Ca3(PO4)2 (R-3m)
functional: an optimally tuned hybrid
calculated band-gap energy: 9.13 eV

K2CdSiTe4 (#121)
functional: HSE
calculated band-gap energy: 1.74 eV

BaPr2Sc2O7 (#136)
functional: r²SCAN
remark: 4f levels left out
calculated band-gap energy: 4.12 eV

O'3-NaNiO2 (C2/m)
functional: r2SCAN+U+rVV10
calculated band-gap energy: 0.71 eV

KB5O7(OH)2·H2O (P21/c)
functional: HSE
calculated band-gap energy: 8.16 eV

Li3OsO4 (#43)
functional: r²SCAN
calculated band-gap energy: 0.87 eV

LiMg2Co5Ge2 (#166)
functional: r²SCAN
calculated band-gap energy: 0.00 eV

KLi2Bi (#59)
functional: HSE
calculated band-gap energy: 0.77 eV

Hg2S2O6 (R-3)
functional: HSE
calculated band-gap energy: 3.39 eV

Ce3SiCl3 (#221)
functional: r²SCAN
calculated band-gap energy: 0.00 eV

Mn2VF6 (R3)
functional: r2SCAN+U
calculated band-gap energy: 1.67 eV

RePdPt7Pb (#139)
functional: r²SCAN
calculated band-gap energy: 0.00 eV

sodium orthoniobate (Na3NbO4) (#31)
functional: HSE
calculated band-gap energy: 5.70 eV

Cd2InTaO6 (#14)
functional: an optimally tuned hybrid with spin-orbit coupling
calculated band-gap energy: 4.18 eV

copper germanium selenide (Cu2GeSe3) (#9)
functional: HSE
calculated band-gap energy: 0.61 eV
measured: band gap = 0.81 eV (300 K, optical absorption edge)

Cs5TaS4Cl2 (#59)
functional: HSE
calculated band-gap energy: 3.79 eV

CoCrO3 (#161)
functional: r2SCAN+rVV10
calculated band-gap energy: 0.86 eV

Li3LuF6 (R3)
functional: r²SCAN
calculated band-gap energy: 7.68 eV

lead(II) fluoride (PbF2) (#129)
functional: PBE0
calculated band-gap energy: 6.04 eV
measured: PbF2 (CaF2 type, Fm-3m): band gap = 5.0 eV (approximate)

potassium nitrate (KNO3) (#59)
functional: GGA-PBE
calculated band-gap energy: 3.09 eV

Li4MgF6 (#5)
functional: HSE
calculated band-gap energy: 10.45 eV

Cs2CeF6 (#225)
functional: r²SCAN
calculated band-gap energy: 3.65 eV

KCuZrSe3 (#63)
functional: HSE
calculated band-gap energy: 1.03 eV
measured: band gap = 0.9 eV (powder, diffuse reflectance)

Be3(SO4)2Cl2 (I-4)
functional: HSE
calculated band-gap energy: 8.24 eV

Mn2HgPo4 (#227)
functional: r²SCAN
calculated band-gap energy: 0.00 eV

SrZr2SnS6 (#26)
functional: r²SCAN
calculated band-gap energy: 1.06 eV

Lu2ZrSbO4 (#123)
functional: r²SCAN
calculated band-gap energy: 0.00 eV

Y2(OH)3F3 (#174)
functional: DD-r2SCANH with spin-orbit coupling
calculated band-gap energy: 9.28 eV

Li3RhO3 (P-1)
functional: HSE
calculated band-gap energy: 3.49 eV

KAuBr3 (#12)
functional: HSE
calculated band-gap energy: 0.97 eV

Sr2MnOsO6 (#87)
functional: r²SCAN
calculated band-gap energy: 0.00 eV

Li2MgGeSe4 (#82)
functional: HSEsol
calculated band-gap energy: 3.03 eV